monoclinic Ba₂S₄Si (space group P2₁/m, monoclinic)
functional: PBEsol ΔSCF, scaled to measurement
estimated lowest 4f→5d absorption energy of Ce³⁺: 3.31 eV

rhombohedral InO₆Y₃ (space group R-3, rhombohedral)
functional: r²SCAN+U ΔSCF, scaled to measurement
estimated lowest 4f→5d absorption energy of Ce³⁺: 3.20 eV

hexagonal Ca₄H₁₄Mg₃ (space group P-62m, hexagonal)
functional: r²SCAN+U ΔSCF, scaled to measurement
estimated lowest 4f→5d absorption energy of Ce³⁺: 2.93 eV

Sr3Al2O6 (space group I4/mmm), site: Sr1
functional: r²SCAN+U ΔSCF, scaled to measurement
estimated lowest 4f→5d absorption energy of Ce³⁺: 1.87 eV

monoclinic ordered Sr₀.₅Ca₀.₅O₂ (space group C2, monoclinic)
functional: r²SCAN+U ΔSCF, scaled to measurement
estimated lowest 4f→5d absorption energy of Ce³⁺: 3.11 eV

monoclinic GdKS₄Si (space group P2₁/m, monoclinic)
functional: r²SCAN+U ΔSCF, scaled to measurement
estimated lowest 4f→5d absorption energy of Ce³⁺: 2.94 eV

K2TlGdI6 (space group C2)
functional: r²SCAN+U ΔSCF, scaled to measurement
estimated lowest 4f→5d absorption energy of Ce³⁺: 3.23 eV

rhombohedral CaGeLa₂O₆ (space group R-3, rhombohedral)
functional: r²SCAN+U ΔSCF, scaled to measurement
estimated lowest 4f→5d absorption energy of Ce³⁺: 4.23 eV

rhombohedral Ba₂LaO₆Sb (space group R-3, rhombohedral)
functional: r²SCAN+U ΔSCF, scaled to measurement
estimated lowest 4f→5d absorption energy of Ce³⁺: 3.28 eV

orthorhombic KLuSe₃Zn (space group Cmcm, orthorhombic)
functional: r²SCAN+U ΔSCF, scaled to measurement
estimated lowest 4f→5d absorption energy of Ce³⁺: 2.74 eV

hexagonal Gd₂O₃ (space group P-3m1, trigonal)
functional: PBEsol ΔSCF, scaled to measurement
estimated lowest 4f→5d absorption energy of Ce³⁺: 3.04 eV

beta-B₄BaO₇
functional: r²SCAN+U ΔSCF, scaled to measurement
estimated lowest 4f→5d absorption energy of Ce³⁺: 4.15 eV

Ca3Al2O6 (space group I4/mmm)
functional: r²SCAN+U ΔSCF, scaled to measurement
estimated lowest 4f→5d absorption energy of Ce³⁺: 1.75 eV

orthorhombic BaN₂Si (space group Cmce, orthorhombic)
functional: r²SCAN+U ΔSCF, scaled to measurement
estimated lowest 4f→5d absorption energy of Ce³⁺: 3.11 eV

Ba5Sc6O14 (space group Cmc21), site: Ba2
functional: PBEsol ΔSCF, scaled to measurement
estimated lowest 4f→5d absorption energy of Ce³⁺: 3.33 eV

orthorhombic AlGd₃O₆ (space group Cmc2₁, orthorhombic)
functional: PBEsol ΔSCF, scaled to measurement
estimated lowest 4f→5d absorption energy of Ce³⁺: 3.08 eV

cubic B₃N₆NaSr₄ (space group Im-3m, cubic)
functional: r²SCAN+U ΔSCF, scaled to measurement
estimated lowest 4f→5d absorption energy of Ce³⁺: 2.73 eV

triclinic Al₂Ca₄MgO₁₄Si₃ (space group P1, triclinic)
functional: r²SCAN+U ΔSCF, scaled to measurement
estimated lowest 4f→5d absorption energy of Ce³⁺: 3.46 eV

tetragonal BrLaO (space group P4/nmm, tetragonal)
functional: r²SCAN+U ΔSCF, scaled to measurement
estimated lowest 4f→5d absorption energy of Ce³⁺: 3.40 eV

orthorhombic BaS₄SiSr (space group Pnma, orthorhombic)
functional: PBEsol ΔSCF, scaled to measurement
estimated lowest 4f→5d absorption energy of Ce³⁺: 3.33 eV

cubic BrClSr (space group F-43m, cubic)
functional: r²SCAN+U ΔSCF, scaled to measurement
estimated lowest 4f→5d absorption energy of Ce³⁺: 3.63 eV

rhombohedral Cl₆GdNa₂Tl (space group R-3, rhombohedral)
functional: r²SCAN+U ΔSCF, scaled to measurement
estimated lowest 4f→5d absorption energy of Ce³⁺: 3.69 eV

trigonal Ga₃Ge₂O₁₄SbSr₃ (space group P321, trigonal)
functional: PBEsol ΔSCF, scaled to measurement
estimated lowest 4f→5d absorption energy of Ce³⁺: 3.46 eV

orthorhombic LuO₃Y (space group Pnma, orthorhombic)
functional: r²SCAN+U ΔSCF, scaled to measurement
estimated lowest 4f→5d absorption energy of Ce³⁺: 3.62 eV